Simulation summary

At the PET-OMAD-S (machine-learned potential) level, ordered SnTe0.25Se0.75 (space group Pm-3m) (remark: doubtful: the cell and its end members may not have kept one structure) shows an excess enthalpy over a mechanical mixture of Fm-3m SnTe and Fm-3m SnSe of 28.63 meV/atom. According to DFT (PBE), B2 ZrRu has a DOS within ~0.2 eV of EF of 0.307 states/eV per atom, a mean Fermi speed of 6.964 10⁵ m/s, a Drude plasma energy ħω_p averaged over directions of 4.972 eV and a direction-averaged ρλ of 15.60 10⁻¹⁶ Ω m². According to DFT (PBEsol), lithium selenide (space group Fm-3m) (on the lattice of Li2S) has a calculated bandgap of 2.64 eV. At the DFT (PBEsol) level, PdAuGaSb (space group P3m1) shows a lowest zone-center optical phonon frequency (negative if imaginary) of 66.74 cm⁻¹. At the hybrid DFT (HSE06) level, 2H-zinc sulfide (at 8 GPa) shows a calculated smallest valence-to-conduction band gap at the same k-point of 3.954 eV. In the lab, ZnS (2H, P63mc) at ambient pressure shows a band gap of 3.91 eV (2 K, gap at Gamma). At the PW91 level, cubic barium stannate (remark: doubtful) shows a hole effective mass (harmonic mean over directions) of 1.003 m_0. According to HSE06@PBE, vacancy-ordered double perovskite cesium hexachlorostannate (at 6 GPa) has a calculated bandgap of 3.53 eV. In the lab, Cs2SnCl6 (Fm-3m) at ambient pressure shows an optical gap of 4.89 eV (powder, diffuse reflectance). According to MACE-MPA-0 (machine-learned potential), ordered ZnS0.5Se0.5 (space group P3m1) (-1.5% biaxial strain in the (0001) plane) has a strain energy Es of 4.181 meV/atom and a ⟨σ∥⟩ (tension positive) of -2.078 GPa. According to DFT (PBE), fcc copper (-1.5% biaxial strain in the (001) plane) has a DOS within ~0.2 eV of EF of 0.302 states/eV per atom, a mean Fermi speed of 10.94 10⁵ m/s, a Drude plasma energy ħω_p averaged over directions of 8.968 eV, an ab-plane unscreened plasma frequency of 8.953 eV, a Drude plasma frequency for light polarized along c of 8.997 eV and a direction-averaged ρλ of 6.711 10⁻¹⁶ Ω m². Experimentally, unstrained Cu (Fm-3m) has a plasma energy of 8.88 eV (Drude fit to measured dielectric function). According to DFT (PBEsol), Ti2HfCN2 (space group I4/mmm) has a V/N of 10.3 Å³/atom. At the DFT (PBEsol) level, Ta2Ag (space group P-3m1) (on the lattice of Mo2Ag) shows a lowest zone-center optical phonon frequency (negative if imaginary) of 43.06 cm⁻¹. According to DFT (PBEsol), YAuSn (space group P63mc) (remark: doubtful) has a bulk resistivity at room temperature of 43.5 μΩ-cm.